Within GGA-PBEsol, Zn_Ga (site 2 of 3) in La2IrPt3Ga4 (C222, no. 21) (1 of 12 replaced) is found to have a density of states within about 0.4 eV of the Fermi level of 0.567 states/eV per atom.
SnTe (stannous telluride) (Fmmm, no. 69) was studied in optB88-vdW, where its density of states within about 0.4 eV of the Fermi level equals 0.266 states/eV per atom.
Within vdW-DF3-opt1, Te_B in hexagonal hafnium diboride (1 of 16 replaced) is found to have a density of states within about 0.4 eV of the Fermi level of 0.272 states/eV per atom.
Within vdW-DF-cx, neutral V_Al (site 2 of 5) in In2Al5As6Sb (Cm, no. 8) (42 atoms per supercell, pure elements as reference) (remark: doubtful: it includes the strain energy of another functional's geometry) is found to have a formation energy of 3.6 eV.
YMoAs3 (P2_1/m, no. 11) was studied in GGA-PBEsol, where its formation energy equals -0.2 eV per atom.
a (010)-oriented α-copper divanadate surface (5.1 Å thin film) was studied in HSE (remark: not the ground state), where its electron affinity equals 5.6 eV.
A (10-10)-cut slab of Mg5Cu (thickness ≈ 9 Å, indexed as {11-20} in the underlying hexagonal cell, In substituted for the outermost Mg) was studied in GGA-PBEsol, where its mean distance to the nearest neighbour equals 2.849 Å, its height between the outermost atoms equals 7.679 Å and its distance from a replaced site to the nearest atom of the rest of the film equals 2.890 Å.
Within HSEsol, neutral O_i in Y6In2O (Fm-3m, no. 225) (36-atom supercell) is found to have a density of states within about 0.4 eV of the Fermi level of 0.705 states/eV per atom.
Within HISS, B_Se in Ti5Se4 (I4/m, no. 87) (1 of 12 replaced) is found to have a density of states within about 0.4 eV of the Fermi level of 0.483 states/eV per atom.
Within LAK, AlIn2GaN4 (I-4) is found to have a calculated band gap of 1.6 eV.
Neutral V_Al in Gd3AlO6 (Cmc2_1, no. 36) (40 atoms per supercell, pure elements as reference) was studied in MACE-MPA-0 (machine-learned potential), where its formation energy equals 9.6 eV.
Within optPBE-vdW, a neutral Hf-on-Ti antisite (site 1 of 4) in HfTi9Ge6 (P312) (32-atom cell) is found to have a density of states within about 0.4 eV of the Fermi level of 0.760 states/eV per atom.
Within rev-vdW-DF2, Sb2SeTe2 (P-1, no. 2) is found to have a volume of 31 Å³ per atom. Experiment gives Sb2SeTe2 (R-3m) a volume of 30.32 Å³/atom (302 K, diffraction).
Neutral V_B in PtPdAgB (R3m, no. 160) (28 atoms per supercell, pure elements as reference) was studied in GGA-PBEsol, where its formation energy equals 0.3 eV.
In_Al in γ′-trinickel aluminide (25% In doping) was studied in PBEsol+DMFT, where its largest lasting moment of a d shell in the paramagnet equals 0.157 μB and its largest instantaneous moment of a d shell equals 0.999 μB.
Within r2SCAN+rVV10+SOC, a (100)-oriented Pb2Sn2SeTe3 surface (C2/m, no. 12) (7.3 Å thin film) is found to have a calculated band gap of 0.0 eV.